DFT results

Calculations on orthorhombic Ni₃CuV₄ in Fmm2, #42 (-1.5% biaxial strain in the (001) plane) with PET-OMAD-S (machine-learned potential) yield a volume of 11.4 Å3/atom.
Calculations on triclinic Y₂SrBaO₅ in P1̄, #2 (+1.5% biaxial strain in the (001) plane) with PBEsol yield a volume of 16.6 Å3/atom.
With PBEsol, we obtain for monoclinic W₈Ta₂Ti in C2/m, #12 a volume of 15.9 Å3/atom.
Calculations on monoclinic InScY₆N₈ in P2/m, #10 (-0.8% uniaxial strain along [100]) with PBEsol yield a volume of 13.6 Å3/atom.
Calculations on trigonal Sn₂MoS₂Se₄ in P3m1, #156 (at 6 GPa) with rev-vdW-DF2 yield a volume of 20.6 Å3/atom.
With PET-OMAD-S (machine-learned potential), we obtain for orthorhombic Zn₂Ni₂SrBaGe₄ in C222, #21 (at 12 GPa) a volume of 16.7 Å3/atom.
With PBEsol, we obtain for Nb3Mn5Co3Zn in P3m1 a volume of 12.2 Å3/atom.
Calculations on Pt4Cu3Ag2 in Imm2 with PBEsol yield a volume of 14.3 Å3/atom.
Calculations on Zr6CrSb2 in P-62m (-0.5% uniaxial strain along [1-100]) with HISS yield a volume of 21.3 Å3/atom.
With EAM (force field), we obtain for L10 FeNi in P4/mmm, #123 (-1.5% uniaxial strain along [100]) (remark: not the ground state) a volume of 10.3 Å3/atom. Experimentally, unstrained FeNi (P4/mmm) has a volume of 11.49 Å³/atom (diffraction).
With PET-MAD-S 1.6+D3(BJ) (machine-learned potential), we obtain for monoclinic KCN in Cc, #9 a volume of 22.4 Å3/atom.
With OFR2, we obtain for Heusler Co₂MnSi a volume of 10.7 Å3/atom. Measurements on it find a volume of 11.09 Å³/atom (diffraction).
Calculations on rhombohedral PrRbSe₂ in R3̄m, #166 (at 0.5 GPa) with CHGNet 0.3.0 (machine-learned potential) yield a volume of 33.4 Å3/atom. In experiments on PrRbSe2 (R-3m) at ambient pressure, the volume is 32.34 Å³/atom (153 K, diffraction).
Calculations on tetragonal InCd₂LiSe₄ in I4̄2m, #121 (+1.5% biaxial strain in the (001) plane) with r2SCAN yield a volume of 27.9 Å3/atom.
With r2SCAN, we obtain for BeHg3Te3S in R3m a volume of 29.4 Å3/atom.
With HSE06, we obtain for Al3SiCP2N in Cm a volume of 14.7 Å3/atom.
With HSE06, we obtain for trigonal CdRbSbCl₆ in P312, #149 (+1.2% biaxial strain in the (0001) plane) a volume of 33.8 Å3/atom.
With rVV10, we obtain for trigonal ReMoNb₂Se₈ in P3m1, #156 (-2% biaxial strain in the (0001) plane) a volume of 21.5 Å3/atom.
With PBEsol, we obtain for tetragonal CaB₂S₄ in I4/m, #87 a volume of 17.9 Å3/atom.
With AM05, we obtain for orthorhombic Li₃PSe₄ in Pmn2₁, #31 a volume of 23.6 Å3/atom.
Calculations on rhombohedral Al₂Ga₂BAs₅ in R3m, #160 (-1.2% uniaxial strain along [0001]) with PBEsol yield a volume of 20.9 Å3/atom.
Calculations on cubic SnOsTaLi in F4̄3m, #216 with r2SCANh yield a volume of 15.7 Å3/atom.
With PBEsol, we obtain for tetragonal ZnPb₂Ge₂O₇ in P4̄2₁m, #113 (at 9 GPa) a volume of 13.7 Å3/atom.
With HSE06, we obtain for tetragonal Ba₂OTe in P4/nmm, #129 (-1% biaxial strain in the (001) plane) a volume of 31.6 Å3/atom. In experiments on unstrained Ba2OTe (P4/nmm), the volume is 31.49 Å³/atom (200 K, diffraction).
With PBEsol, we obtain for orthorhombic CrRuP₂ in Pmc2₁, #26 a volume of 12.4 Å3/atom.
With r2SCAN, we obtain for tetragonal In₅N₃As₂ in I4/mmm, #139 (at 9 GPa) a volume of 16.0 Å3/atom.
With r2SCAN, we obtain for AlB2-type ZrB₂ in P6/mmm, #191 (+2% uniaxial strain along [0001]) a volume of 10.4 Å3/atom. In the lab, unstrained ZrB2 (P6/mmm) shows a volume of 10.18 Å³/atom (diffraction).
With GAM, we obtain for tetragonal ZnCo₂Y₃ in P4/mmm, #123 a volume of 21.1 Å3/atom.
Calculations on monoclinic C₇H₈N₄S in P2₁, #4 (at 2 GPa) with PET-MAD-S 1.6+D3(BJ) (machine-learned potential) yield a volume of 8.6 Å3/atom. In experiments on C7H8N4S (P21) at ambient pressure, the volume is 10.49 Å³/atom (296 K, diffraction).
Calculations on hexagonal RhBa₃C₃N₃ in P6₃/m, #176 (-0.8% uniaxial strain along [11-20]) with r2SCAN yield a volume of 21.5 Å3/atom.
Calculations on rhombohedral ZnHg₂BeTe₄ in R3m, #160 with PBEsol yield a volume of 29.7 Å3/atom.
With N12, we obtain for trigonal Ni₂Cu₂LiLa in P3̄m1, #164 (+1% biaxial strain in the (10-10) plane) a volume of 15.5 Å3/atom.